## RbZn2BO3F2 in R32
SevenNet-l3i5 (machine-learned potential) results
bulk modulus: 27 GPa

## Re3WS4Se4, sheet
PET-OMAD-S (machine-learned potential) results
E_form: -0.4 eV per atom

## hcp nickel in P63/mmc, initial structure: hcp
PET-OMat-S (machine-learned potential) results
energy relative to fcc: 27.40 meV/atom

## A-lanthanum(III) oxide, ε_biax = +3% in the (0001) plane, all other strains zero
PW91 results
E_strain: 27.70 meV/atom
average in-plane stress (tensile positive): 8.123 GPa

## Hg3STe2 in I-4m2
DFT (PBE) results
bulk modulus: 38 GPa

## ZrO2 (zirconium oxide) in I41/amd, lattice parameters set to TiO2 values
SevenNet-0 (machine-learned potential) results
lowest zone-center optical phonon frequency (negative if imaginary): -199.7 cm-1

## SbBr3 in C2/m, -2.4% uniaxial strain along [100]
PBE+D3(BJ) results
longest Sb bond length in the first coordination shell: 2.832 angstrom
average transverse strain: 0.697 %

## Cd2Hg2S3Te in P3m1
MACE-MPA-0 (machine-learned potential) results
volume: 29 Å³/atom

## HfZrCN in P1
r2SCAN meta-GGA results
remark: doubtful: it includes the strain energy of another functional's geometry
E_form: -1.4 eV per atom

## K4ZnP2 in R-3m, ε_biax = +4.5% in the (0001) plane, all other strains zero
DFT (PBEsol) results
mean nearest-neighbour distance: 2.850 angstrom
minimum first-shell distance around Zn: 2.204 angstrom
longest Zn bond length in the first coordination shell: 2.204 angstrom

## NbSTe in R3m
rev-vdW-DF2 results
volume: 24 Å³/atom

## hexagonal WSi2 in P6222, +0.8% biaxial strain in the (0001) plane
SevenNet-l3i5 (machine-learned potential) results
remark: without LO-TO splitting
maximum zone-center phonon frequency (no LO-TO splitting): 356 cm-1
measured: WSi2 (I4/mmm): highest zone-centre phonon 450 cm⁻¹ (film, Raman scattering)

## MgSnO2 in P4mm
PBE+D3(BJ) results
electron effective mass: 0.51 m₀

## CsRbTeI6 in F-43m, +1.5% uniaxial strain along [001]
SCAN results
electron effective mass: 0.25 m₀

## AgAlB4C4 in P2/m, uniaxially strained by -0.5% along [001]
PET-OMAD-S (machine-learned potential) results
volume: 9 Å³/atom

## Pd3Ni3In2Sb2 in Pmm2
PET-OMat-S (machine-learned potential) results
volume: 18 Å³/atom

## Sc3In2GaN6 in P3m1
PET-OMAD-S (machine-learned potential) results
arithmetic mean of the Voigt and Reuss shear moduli: 112.1 GPa
Hill-averaged Young's modulus: 280.9 GPa
second-order elastic constant C11: 362.2 GPa
second-order elastic constant C12: 122.0 GPa
second-order elastic constant C13: 90.41 GPa
second-order elastic constant C33: 375.2 GPa

## Nb3Sb in Pm-3n, -0.8% uniaxial strain along [001]
PET-OMat-S (machine-learned potential) results
E_strain: 0.614 meV/atom
uniaxial stress (tension positive): -1.210 GPa

## PdCoB2 in Pmn21
DFT (PBEsol) results
E_form: -0.2 eV per atom

## Ta4Si3Ge in Cmmm
PET-OMAD-S (machine-learned potential) results
E_form: -0.2 eV per atom

## Cr3Si-type Mo3Al
DFT (PBEsol) results
volume: 15 Å³/atom

## ThPb in Pm-3m
PET-MAD-S 1.6 (machine-learned potential) results
volume: 30 Å³/atom
measured: ThPb (I41/amd): volume 29.15 Å³/atom (diffraction)

## SrZrTe6, nanosheet, isotropic in-plane strain of +3.6%
r2SCAN meta-GGA results
average DOS within approximately ±0.2 eV of the Fermi level: 0.451 states/eV per atom

## Ti3CrMo2N6 in P-6, -1.5% (0001) biaxial strain
SevenNet-0 (machine-learned potential) results
volume: 10 Å³/atom

## FeNiAs2O8 in Pc
PBE+U results
lattice constant a: 8.782 angstrom
b: 5.377 angstrom
lattice parameter c: 9.096 angstrom
conventional unit cell angle β: 107.3 °

## InN in F-43m, +2% uniaxial strain along [111], other dimensions held
GFN1-xTB (tight binding) results
remark: without LO-TO splitting
maximum zone-center phonon frequency (no LO-TO splitting): 416 cm-1
measured: InN (F-43m): highest zone-centre phonon 457 cm⁻¹ (film, Raman scattering)

## TiNbO4 in Cmmm, uniaxially strained by -2.25% along [100]
r2SCAN meta-GGA results
average DOS within approximately ±0.2 eV of the Fermi level: 0.585 states/eV per atom
E_strain: 8.389 meV/atom
uniaxial stress (tension positive): -10.85 GPa

## CsCl-type LiAg in Pm-3m
r2SCAN meta-GGA results
remark: without LO-TO splitting
maximum zone-center phonon frequency (no LO-TO splitting): 326 cm-1

## PdNiGe2 in P21/m, +3% biaxial strain in the (001) plane
DFT (PBEsol) results
average DOS within approximately ±0.2 eV of the Fermi level: 0.290 states/eV per atom

## Mg2SbI in R3m
r²SCAN+D3(BJ) results
volume: 35 Å³/atom

## CdHgTe2 in P-6m2
PET-OMAD-S (machine-learned potential) results
remark: doubtful: it relaxed to a cell whose proportions differ from the given one's by over 8%
volume: 33 Å³/atom

## CdZnSSe in P3m1, at 1 GPa
DFT (PBE) results
lowest zone-center optical phonon frequency (negative if imaginary): 34.30 cm-1